Calculated properties

According to SCAN, hexagonal KHfCl₃ in P6₃/mmc, #194 (remark: doubtful: it includes the strain energy of another functional's geometry) has a formation energy per atom of -1.7 eV/atom.

At the GW (G₀W₀@r2SCAN) level, trigonal ordered Hg₀.₂₅Zn₀.₇₅S in P3m1, #156 ((0001) plane strained biaxially by +1%) shows a calculated direct gap Eg,dir of 1.932 eV.

According to HSE12, tetragonal LaPdPtGe₂ in I4̄m2, #119 (at the lattice parameters of CaPdPtGe₂) has a density of states N(E) averaged over approximately EF ± 0.2 eV of 0.379 states/eV per atom.

According to HSE06, hexagonal ordered Sr₀.₅Ca₀.₅Pt₃Al₂ in P6/mmm, #191 (at the lattice parameters of SrCaPt₆Ga₄) (remark: doubtful) has a density of states N(E) averaged over approximately EF ± 0.4 eV of 0.208 states/eV per atom.

At the PET-OMat-S (machine-learned potential) level, monoclinic Ba₂MgAgAl₄ in C2/m, #12 (+1.6% strain along [010], no Poisson relaxation) shows a strain energy per atom of 1.664 meV per atom and a σ (uniaxial, tension positive) of 1.141 GPa.

At the r2SCAN level, tetragonal ScMn₂Ge₄ in I4/mmm, #139 (remark: doubtful: the cell is unstable against strain in DFT) shows an elastic stiffness c11 of 87.03 GPa, an elastic stiffness c12 of 113.7 GPa, an elastic stiffness c13 of 23.28 GPa, an elastic stiffness c33 of 121.8 GPa and an elastic stiffness c44 of -18.45 GPa.

At the PBEsol level, orthorhombic WCoPt₆ in Fmmm, #69 shows a volumetric mass density of 20.18 g/cc, a mean nearest-neighbor separation of 2.684 Å, a cell length a of 5.465 Å, a cell length b of 7.735 Å, a length of lattice vector c of 11.01 Å and an average Pt-site bond length (12 nearest neighbors) of 2.746 Å.

At the HSEsol+SOC level, HfPd2In in P4/mmm (+0.8% biaxial strain in the (001) plane) shows a density of states N(E) averaged over approximately EF ± 0.2 eV of 0.352 states/eV per atom, an avg. Fermi velocity vF of 5.278 10⁵ m/s, a strain energy per atom of 1.572 meV per atom and a direction-averaged in-plane stress σip (positive for tension) of 1.685 GPa.

According to MVS, hexagonal ordered TiP₀.₅Sb₀.₅ in P6₃/mmc, #194 (+2% strain along [112̄0], no Poisson relaxation) has a spectral reflectance at 589 nm of 42.85 %, a n(589 nm) of 3.105, a k at 589 nm of 2.209, a n(193 nm) of 1.893 and a k at 193 nm of 2.033.

According to PBEsol, TaW7 in P4/mmm has a density of states N(E) averaged over approximately EF ± 0.2 eV of 0.355 states/eV per atom.

According to vdW-DF-cx, cubic Zn₄C in Pm3̄m, #221 has a volume per atom of 14 Å^3/atom.

At the PBEsol level, tetragonal CaGa₂Te₄ in P4̄2m, #111 shows a k at 193 nm of 2.163.

According to SevenNet-l3i5+D3(BJ) (machine-learned potential), C5H3BrOS in P21/c has a volume per atom of 14 Å^3/atom. As measured, C5H3BrOS (P21/c) has a volume of 13.64 Å³/atom (100 K, diffraction).

At the PBEsol+DMFT level, rhombohedral MgCr₂TaO₆ in R3, #146 (at the lattice parameters of MgV₂TaO₆) shows a largest persistent d-electron local moment in the paramagnet of 3.799 Bohr magnetons and a largest instantaneous d-shell magnetic moment of 3.870 Bohr magnetons.

According to MACE-MPA-0 (machine-learned potential), MgZn2O3 in I-4m2 has a formation energy per atom of -2.0 eV/atom.

According to r2SCAN, orthorhombic Mn₅Ga in Cmmm, #65 ((001) plane strained biaxially by +1%) (remark: doubtful) has a density of states N(E) averaged over approximately EF ± 0.2 eV of 0.846 states/eV per atom, a spin polarisation in the vicinity of the Fermi level of 22.76 % and a maximum atom-resolved spin moment of 3.149 Bohr magnetons.

According to PBEsol, rhombohedral ZnMn₂CrO₆ in R3, #146 ((0001) plane strained biaxially by +0.75%) (remark: doubtful: the average over energy may be far from the value at the Fermi level itself, and can even change the other way) has a density of states N(E) averaged over approximately EF ± 0.2 eV of 0.264 states/eV per atom and a spin polarisation in the vicinity of the Fermi level of 94.63 %.

According to PBEsol, Cs2AgSbCl6 double perovskite in Fm-3m has a cell length a of 10.57 Å, a volumetric mass density of 3.988 g/cc and a mean nearest-neighbor separation of 2.859 Å. Measurements on it find a = 10.701 Å (powder X-ray diffraction).

According to MACE-MPA-0 (machine-learned potential), orthorhombic W₂Pt₂AgAu in Imma, #74 has a formation energy per atom of -0.1 eV/atom.

According to SOGGA11, orthorhombic CuSnAgIn in Pmm2, #25 (remark: doubtful) has a spectral reflectance at 589 nm of 81.15 % and a n(589 nm) of 1.406.

At the HSE06 level, monoclinic Li₂CuSbS₄ in Pc, #7 shows a calculated band-gap energy of 2.2 eV.

According to r2SCAN, Sn5CdTe6 in C2/m has a volume per atom of 32 Å^3/atom.

At the HSE06 level, tetragonal Sr₃Pb₂O₇ in I4/mmm, #139 shows a calculated band-gap energy of 1.4 eV.

According to HSE06, rhombohedral ordered Sn₀.₄Si₀.₂Ge₀.₄ in R3m, #160 (remark: doubtful) has a calculated band-gap energy of 0.3 eV.